Q: What does HISS+SOC give for a (100)-oriented BiBrSr₄Te₂ surface (I4/mmm) (t_film = 16.4 Å)?
A: The calculated min. direct gap is 1.391 eV.

Task: estimate the HSE06 hybrid DFT result for the (001) surface of tetragonal YNbO4 (I41/a) (8.2 Å film).
Answer: calculated min. direct gap 5.528 eV
Experiment gives bulk YNbO4 (C2/c) a band gap of 4.1 eV (powder, absorption edge and luminescence excitation).

Q: What does r2SCAN meta-GGA give for a (010)-oriented BiSe₃Sn surface (P2₁/m) (t_film = 8.1 Å)?
A: The calculated min. direct gap is 1.212 eV.

Q: What does HSE06 hybrid DFT give for a (100)-oriented GePtS surface (Pca2₁) (t_film = 11.7 Å)?
A: The calculated min. direct gap is 0.648 eV.

Q: What does TPSS give for Al₂AsBi (I4̄2d)?
A: The calculated min. direct gap is 0.915 eV.

Q: What does TM give for AgTeI (C2/m)?
A: The calculated min. direct gap is 0.569 eV.

Task: estimate the HSE06 hybrid DFT result for a (100)-oriented IrSSb surface (Pca2₁) (t_film = 9.0 Å).
Answer: calculated min. direct gap 0.818 eV

Q: What does HSE06 hybrid DFT give for a (010)-oriented Br₂Li₅N surface (Immm) (t_film = 9.0 Å)?
A: The calculated min. direct gap is 2.038 eV.

Task: estimate the HISS result for a (001)-oriented InNa₅S₄ surface (P2₁/m) (t_film = 15.6 Å).
Answer: calculated min. direct gap 3.668 eV

Q: What does HSEsol give for a (010)-oriented Ag₂S₆Sc₂Sn surface (C2/m) (t_film = 5.6 Å)?
A: The calculated min. direct gap is 2.033 eV.

Q: What does r2SCAN meta-GGA give for a (112̄0)-oriented Al₄As₃GaP₂ surface (R3m) (t_film = 4.0 Å)?
A: The calculated min. direct gap is 2.476 eV.

Task: estimate the HSE06+D3(BJ) result for a two-dimensional crystal of gray arsenic (R3̄m) (1 ML).
Answer: calculated min. direct gap 2.871 eV
When bulk As (black arsenic, Cmce) is measured, the band gap is 0.3 eV (direct, bulk).

Q: What does GLLB-SC give for AuRbS₂Se (C2/c)?
A: The calculated min. direct gap is 3.106 eV.

Task: estimate the MS1 result for a (112̄0)-oriented Cl₆InRbSn surface (P312) (t_film = 7.0 Å).
Answer: calculated min. direct gap 3.907 eV

Task: estimate the HISS+SOC result for Pb₄SSe₂Te (P4/mmm) (remark: doubtful: the gap is so narrow that the bands may be crossed or inverted).
Answer: calculated min. direct gap 0.064 eV

Q: What does HISS give for a (100)-oriented AlGaSe₄Sr surface (P4/nbm) (t_film = 3.8 Å)?
A: The calculated min. direct gap is 3.826 eV.

Q: What does HSE06 hybrid DFT give for Cl₆KLiPd (P312)?
A: The calculated min. direct gap is 2.916 eV.

Q: What does MS1 give for chalcopyrite Sb₂SiZn?
A: The calculated min. direct gap is 0.923 eV.

Task: estimate the HISS result for a (101)-oriented Rb₄SSe surface (P4/mmm) (t_film = 13.5 Å).
Answer: calculated min. direct gap 2.844 eV

Q: What does HLE16 give for a (112̄0)-oriented CsP₂RbZn₂ surface (P3̄m1) (t_film = 4.1 Å)?
A: The calculated min. direct gap is 1.850 eV.

Task: estimate the vdW-DF3-opt2 result for a (100)-oriented film of CaRbSb (~11 Å thick, outermost Ca replaced by Ba).
Answer: calculated min. direct gap 0.777 eV

Q: What does DFT-LDA give for a (101̄0)-oriented BaFeH₈Mg₂ surface (P3̄m1) (t_film = 11.7 Å)?
A: The calculated min. direct gap is 1.463 eV.

Task: estimate the PBEsol+D3(BJ) result for β-rubidium silanide.
Answer: calculated min. direct gap 2.181 eV

Q: What does HSEsol give for a two-dimensional crystal of MoS₄W (Pc) (1 ML)?
A: The calculated min. direct gap is 2.340 eV and the direction-averaged hole mass mh (harmonic mean) is 0.433 m₀.
As measured, bulk MoS4W (alloy, P63/mmc) has a smallest direct gap of 1.85 eV (photoluminescence).

Task: estimate the DFT-LDA result for a (101)-oriented BeCu₂I₄ surface (I4̄2m) (t_film = 21.0 Å).
Answer: calculated min. direct gap 1.826 eV

Task: estimate the sX-LDA result for a (110)-oriented GeIn₂S surface (I4̄2d) (t_film = 6.3 Å).
Answer: calculated min. direct gap 0.636 eV

Task: estimate the HISS result for the (001) surface of Zr2TiO6 (P42/mnm) (14.1 Å film).
Answer: calculated min. direct gap 4.616 eV

Task: estimate the r2SCAN+rVV10 result for S₁₀Sn₂Ti₂Zr (C2/m).
Answer: calculated min. direct gap 0.909 eV

Task: estimate the HSE06 hybrid DFT result for HfN₂Zn (P3m1).
Answer: calculated min. direct gap 3.682 eV

Task: estimate the HSE06 hybrid DFT result for a (100)-oriented Br₄Cs₂I₂Sn surface (I4/mmm) (t_film = 11.9 Å).
Answer: calculated min. direct gap 2.194 eV
When Br4Cs2I2Sn (alloy, Fm-3m) is measured, the optical gap is 1.63 eV (film, UV-vis-NIR absorption edge).

Task: estimate the r2SCAN meta-GGA result for a (100)-oriented AgS₂Y surface (C2) (t_film = 6.6 Å).
Answer: calculated min. direct gap 2.606 eV

Task: estimate the HSE06 hybrid DFT result for Ba₂SeTe (Pmmn).
Answer: calculated min. direct gap 2.431 eV